First-principles data

1. KLaCr₂O₆ (#123): MACE-MPA-0 (machine-learned potential) arithmetic mean of the Voigt and Reuss shear moduli 69.92 GPa, Young's modulus E in the Hill approximation 179.5 GPa, elastic tensor component C11 214.6 GPa, elastic tensor component C12 93.09 GPa, elastic tensor component C13 101.0 GPa, elastic tensor component C33 226.6 GPa
2. YAlO₃ (#160): SevenNet-0 (machine-learned potential) arithmetic mean of the Voigt and Reuss shear moduli 68.39 GPa, Young's modulus E in the Hill approximation 180.7 GPa, elastic tensor component C11 228.8 GPa, elastic tensor component C12 118.7 GPa, elastic tensor component C13 140.4 GPa, elastic tensor component C33 273.7 GPa
3. BaTiO₃ (#221), using the PbTiO₃ cell parameters: SevenNet-l3i5 (machine-learned potential) arithmetic mean of the Voigt and Reuss shear moduli 111.8 GPa, Young's modulus E in the Hill approximation 282.9 GPa, elastic tensor component C11 334.8 GPa, elastic tensor component C12 133.7 GPa, elastic tensor component C44 120.0 GPa, Poisson's ratio ν_H in the Hill approximation 0.265; vs experiment: unstrained BaTiO3 (P4mm): Poisson's ratio = 0.3 (ceramic, approximate value); unstrained BaTiO3 (cubic, Pm-3m): Young's modulus = 120 GPa (ceramic, above Tc), C11 = 214 GPa, C12 = 140 GPa, C44 = 108 GPa (single crystal, paraelectric phase); unstrained BaTiO3 (tetragonal, P4mm): shear modulus = 67 GPa (293 K, polycrystal average from single-crystal data)
4. ordered GaTe₀.₅Se₀.₂₅S₀.₂₅ (#156): PET-OMAD-S+D3(BJ) (machine-learned potential) arithmetic mean of the Voigt and Reuss shear moduli 20.59 GPa, Young's modulus E in the Hill approximation 52.11 GPa, elastic tensor component C11 84.63 GPa, elastic tensor component C12 25.51 GPa, elastic tensor component C13 16.14 GPa, elastic tensor component C33 57.06 GPa
5. ordered Hg₀.₅Cd₀.₅BaO₂ (#123): SevenNet-l3i5 (machine-learned potential) arithmetic mean of the Voigt and Reuss shear moduli 15.07 GPa, Young's modulus E in the Hill approximation 41.11 GPa, elastic tensor component C11 105.6 GPa, elastic tensor component C12 35.90 GPa, elastic tensor component C13 18.51 GPa, elastic tensor component C33 99.05 GPa
6. ordered ZnS₀.₇₅Se₀.₂₅ (#156): DFT-PBEsol arithmetic mean of the Voigt and Reuss shear moduli 32.71 GPa, Young's modulus E in the Hill approximation 85.86 GPa, elastic tensor component C11 123.7 GPa, elastic tensor component C12 58.82 GPa, elastic tensor component C13 45.49 GPa
7. MgTiO₃ (#12): rigid-ion Morse (force field) (remark: doubtful: it relaxed to a cell whose proportions differ from the given one's by over 8%) arithmetic mean of the Voigt and Reuss shear moduli 54.80 GPa, Young's modulus E in the Hill approximation 138.7 GPa, Poisson's ratio ν_H in the Hill approximation 0.266, longitudinal acoustic velocity (polycrystalline average) 7.048 km s⁻¹, polycrystalline shear wave velocity 3.983 km s⁻¹, Debye temperature derived from elastic moduli 583.4 K; vs experiment: MgTiO3 (R-3): Debye temperature = 687 K (from elastic constants, from the density and sound velocities measured by Liebermann); MgTiO3 (ilmenite structure, R-3): longitudinal speed of sound = 8.38 km/s (polycrystal), transverse speed of sound = 4.49 km/s (polycrystal)
8. Mo (#229): CHGNet 0.3.0 (machine-learned potential) arithmetic mean of the Voigt and Reuss shear moduli 48.16 GPa, Young's modulus E in the Hill approximation 136.9 GPa, elastic tensor component C11 366.6 GPa, elastic tensor component C12 254.4 GPa, elastic tensor component C44 43.48 GPa, Poisson's ratio ν_H in the Hill approximation 0.422; vs experiment: shear modulus = 119.64 GPa (polycrystal, 298 K), Young's modulus = 325 GPa (bcc), C11 = 455 GPa (single crystal), C12 = 172.7 GPa (single crystal), C44 = 110 GPa (bcc), Poisson's ratio = 0.31 (bcc, 298 K)
9. Ge9Si (I-4m2): GFN1-xTB (tight binding) arithmetic mean of the Voigt and Reuss shear moduli 34.14 GPa, Young's modulus E in the Hill approximation 87.87 GPa, elastic tensor component C11 117.7 GPa, elastic tensor component C12 39.07 GPa, elastic tensor component C13 50.67 GPa, elastic tensor component C33 102.4 GPa
10. rock-salt ZnO (Fm-3m): PET-OMat-S (machine-learned potential) arithmetic mean of the Voigt and Reuss shear moduli 56.62 GPa, Young's modulus E in the Hill approximation 151.9 GPa, elastic tensor component C11 250.6 GPa, elastic tensor component C12 122.2 GPa, elastic tensor component C13 107.5 GPa, elastic tensor component C33 265.9 GPa; vs experiment: ZnO (hexagonal, P63mc): Young's modulus = 122 GPa (293 K, polycrystal average from single-crystal data); ZnO (wurtzite, P63mc): shear modulus = 46 GPa (Voigt average from measured single-crystal stiffnesses)
11. Sn2Pb3Si3 (Pm): PET-OMat-S (machine-learned potential) (remark: doubtful: it relaxed to a cell whose proportions differ from the given one's by over 8%) arithmetic mean of the Voigt and Reuss shear moduli 12.02 GPa, Young's modulus E in the Hill approximation 32.61 GPa, Poisson's ratio ν_H in the Hill approximation 0.357, longitudinal acoustic velocity (polycrystalline average) 2.961 km s⁻¹, polycrystalline shear wave velocity 1.396 km s⁻¹, Debye temperature derived from elastic moduli 147.7 K
12. YSc2In2N5 (R3m): PET-OMAD-S (machine-learned potential) arithmetic mean of the Voigt and Reuss shear moduli 101.4 GPa, Young's modulus E in the Hill approximation 255.5 GPa, elastic tensor component C11 340.5 GPa, elastic tensor component C12 110.8 GPa, elastic tensor component C13 90.42 GPa, elastic tensor component C33 335.4 GPa
13. ordered Ga₀.₇₅Al₀.₂₅P (#115): DFT-PBE arithmetic mean of the Voigt and Reuss shear moduli 50.27 GPa, Young's modulus E in the Hill approximation 124.2 GPa, elastic tensor component C11 154.4 GPa, elastic tensor component C12 26.14 GPa, elastic tensor component C13 54.77 GPa
14. La₂RuAlO₆ (#225): MACE-MPA-0 (machine-learned potential) arithmetic mean of the Voigt and Reuss shear moduli 60.41 GPa, Young's modulus E in the Hill approximation 164.0 GPa, elastic tensor component C11 321.3 GPa, elastic tensor component C12 127.4 GPa, elastic tensor component C44 43.58 GPa, Poisson's ratio ν_H in the Hill approximation 0.358
15. BiPTe₂ (#156), using the BiAsTe₂ cell parameters: PBE+D3(BJ) (remark: doubtful) arithmetic mean of the Voigt and Reuss shear moduli 24.83 GPa, Young's modulus E in the Hill approximation 60.25 GPa, elastic tensor component C11 77.35 GPa, elastic tensor component C12 16.77 GPa, elastic tensor component C13 22.56 GPa, elastic tensor component C33 44.69 GPa
16. NiCo₂B (#62): MACE-MPA-0 (machine-learned potential) arithmetic mean of the Voigt and Reuss shear moduli 93.01 GPa, Young's modulus E in the Hill approximation 246.1 GPa, Poisson's ratio ν_H in the Hill approximation 0.323, longitudinal acoustic velocity (polycrystalline average) 6.557 km s⁻¹, polycrystalline shear wave velocity 3.351 km s⁻¹, Debye temperature derived from elastic moduli 529.8 K